trigonal Al2O6ScY (P-3m1, #164), ε_biax = +0.8% in the (11-20) plane; LDA; hole mass (harmonic mean over directions) 1.148 m_e
SrZrO3 (Imma); PBEsol; volume 14 Å³/atom; vs experiment: SrZrO3 (Pnma): volume 13.79 Å³/atom (diffraction)
InB2N2P (Cm); mBJ; hole mass (harmonic mean over directions) 1.308 m_e
tetragonal Al3NP2 (I-4m2, #119); PW91; formation energy -0.7 eV/atom
rhombohedral Fe2O6PbTi (R3, #146); PBE0; calculated band gap 3.2 eV
FePtCo6 (Cmcm); PET-OMat-S (machine-learned potential); volume 12 Å³/atom
monoclinic CHf5N4 (C2/m, #12); PET-MAD-S 1.6 (machine-learned potential); bulk modulus 224 GPa
Ba3CdF8 (Pm), +2.4% uniaxial strain along [100]; SevenNet-l3i5 (machine-learned potential); energy relative to the unstrained cell 1.686 meV/atom; uniaxial stress, positive in tension 1.222 GPa
GeSiO4 (P321); PBE; volume 17 Å³/atom
SnTiI8 (P2); PBE+D3(BJ); formation energy -0.9 eV/atom
MgCd2ZnS4 (R3m); SevenNet-0 (machine-learned potential); bulk modulus 56 GPa
tetragonal ordered Ga0.6Al0.4P (I-4m2, #119), fixed Ga3Al2As5 cell; PBE (remark: without LO-TO splitting); highest zone-center phonon frequency 391 cm-1
tetragonal BiIn2Sb (P-4m2, #115); rev-vdW-DF2; volume 39 Å³/atom
orthorhombic Ba2NiPrSe5 (Cmc2_1, #36); PBE; lattice constant a 4.309 Å; lattice constant b 19.00 Å; lattice constant c 13.54 Å
Li2SbOF5 (P31); SevenNet-l3i5+D3(BJ) (machine-learned potential); shear modulus (Hill average) 34.23 GPa; Young's modulus (Hill average) 84.65 GPa; elastic constant C11 92.11 GPa; elastic constant C12 28.08 GPa; elastic constant C13 33.83 GPa; elastic constant C33 109.1 GPa
TaHf2NbGe4 (Pmmm), +1.2% biaxial strain in the (001) plane; PBE+D3(BJ); density of states within about 0.2 eV of the Fermi level 0.486 states/eV per atom; energy relative to the unstrained cell 2.535 meV/atom; mean in-plane stress, positive in tension 2.098 GPa
K2CdF2Cl2 (I4/mmm); PET-MAD-S 1.6 (machine-learned potential); formation energy -2.2 eV/atom
rhombohedral Ag4Cd2MgSn (R-3m, #166), -1% uniaxial strain parallel to [0001]; PBE; lattice constant a 4.814 Å; lattice constant c 23.80 Å; density 8.338 g/cm³; mean distance to the nearest neighbour 2.879 Å; shortest distance from Sn to its first shell of neighbours 2.982 Å; longest distance from Sn to its first shell of neighbours 3.002 Å
rhombohedral PbSe2Zn (R-3m, #166); PBE; formation energy -0.4 eV/atom
WAg (R-3m); EAM (force field); volume 17 Å³/atom
YGaAl2N4 (P3m1); rSCAN; volume 12 Å³/atom
Pt7NiGe2Si6 (Pm); SevenNet-0 (machine-learned potential) (remark: without LO-TO splitting); highest zone-center phonon frequency 378 cm-1
Mg2H2GeO5 (Imm2); PBE+D3(BJ); volume 13 Å³/atom
cubic MnZn (Pm-3m, #221); r2SCAN; density of states within about 0.2 eV of the Fermi level 0.504 states/eV per atom; mean Fermi velocity 6.167 10⁵ m/s; spin polarisation near the Fermi level -42.54 %; largest spin moment on one atom 3.809 μB; vs experiment: Mn0.50Zn0.50 (alloy, β1, CsCl type, Pm-3m): ordered moment 3.4 μB (for Mn, canted, total Mn moment, neutron diffraction)
tetragonal ordered AlAs0.5Sb0.5 (P-4m2, #115); PBE; formation energy -0.3 eV/atom
trigonal AlGa4InN6 (P3m1, #156); PBEsol; mean electron effective mass 0.17 m_e
rutile O2Sn; PBE+D2; calculated band gap 0.7 eV; vs experiment: band gap 3.7 eV (rutile, 0 K)
GeSc2Se2Te2 (Imm2); MACE-MPA-0 (machine-learned potential); volume 27 Å³/atom
tetragonal CuLaOS (P4/nmm, #129); PET-OMAD-S+D3(BJ) (machine-learned potential) (remark: doubtful: it relaxed to a cell whose proportions differ from the given one's by over 8%); lowest optical phonon at the zone centre (negative if imaginary) 34.07 cm⁻¹
hexagonal CInScTi (P-6m2, #187); PET-OMat-S (machine-learned potential); shear modulus (Hill average) 65.47 GPa; Young's modulus (Hill average) 160.3 GPa; elastic constant C11 208.8 GPa; elastic constant C12 67.68 GPa; elastic constant C13 33.17 GPa; elastic constant C33 191.5 GPa
tetragonal CaHf2O6Sr (P4/mmm, #123); PBE (remark: doubtful); hole mass (harmonic mean over directions) 1.209 m_e
orthorhombic MnNi2Pt3Ru2 (Cmmm, #65); PBEsol; formation energy 0.0 eV/atom